{"compound": "SnP", "space_group": "I4mm", "system": "(100) surface, 9.7 Å film", "method": "PW91", "workfunction [eV]": 4.80}
{"compound": "tetragonal manganese dioxide (MnO2)", "space_group": "P4_2nm, no. 102", "experimental value": "MnO2 (rutile, P42/mnm): ordered moment 2.34 μB (for Mn, neutron scattering)", "method": "RPBE+U", "maximum local spin moment [μB]": 2.929}
{"compound": "monoclinic ordered Ga0.4Al0.6As0.4Sb0.4P0.2", "space_group": "Cm, no. 8", "method": "PBE", "hole effective mass (harmonic mean over directions) [mₑ]": 0.296, "highest Γ-point phonon frequency of the simulation cell [1/cm]": 407.3, "energy of mixing ΔE_mix (reference states: Ga2Al3As2Sb3 and Ga2Al3As2P3, both in space group Cm) [meV atom⁻¹]": 23.40}
{"compound": "trigonal intermetallic Fe2Mn", "space_group": "P-3m1, no. 164", "system": "(0001) surface, 17.9 Å film", "method": "MACE-MPA-0 (machine-learned potential)", "remark": "not the ground state", "surface formation energy [J/m2]": 2.82}
{"compound": "Mg4Se3Te", "space_group": "Cm", "system": "(010) surface, 6.4 Å film", "method": "PBEsol", "surface formation energy [J/m2]": 0.48}
{"compound": "zinc tin antimonide (ZnSnSb2)", "system": "(110) film, about 9 Å thick", "method": "HSE06@PBE", "CBM depth below vacuum [eV]": 4.27}
{"compound": "tetragonal hafnium cobalt nickel silicide (HfCoNiSi2)", "space_group": "I-4m2, no. 119", "system": "(100) surface, 3.7 Å film", "method": "PBE", "surface formation energy [J/m2]": 2.25}
{"compound": "hexagonal niobium tungsten selenide (NbWSe4)", "space_group": "P-6m2, no. 187", "system": "P(Se) defect (next to 3 W), 6.25% P", "method": "rVV10", "density of states N(E) averaged over approximately E_F ± 0.4 eV [states/eV per atom]": 0.513}
{"compound": "orthorhombic MoSeTe", "space_group": "Pmn2_1, no. 31", "system": "sheet, 2 layers", "method": "HSEsol", "calculated minimum direct energy gap [eV]": 0.348}
{"compound": "CuPt-ordered InP0.5As0.5", "method": "r2SCAN", "calculated largest spacing between adjacent energy levels near the Fermi level [eV]": 0.474, "calculated highest occupied to lowest unoccupied eigenvalue gap [eV]": 0.474}
{"compound": "3R-molybdenum diselenide", "space_group": "R3m, no. 160", "system": "sheet, 2 layers", "method": "r2SCAN+rVV10", "remark": "doubtful", "valence band maximum below the vacuum level [eV]": 5.29}
{"compound": "HfTi2N3", "space_group": "I4/mmm", "system": "neutral N interstitial, 30-atom cell, from the pure elements", "method": "r2SCAN", "remark": "doubtful: it includes the strain energy of another functional's geometry", "formation energy [eV]": 3.25}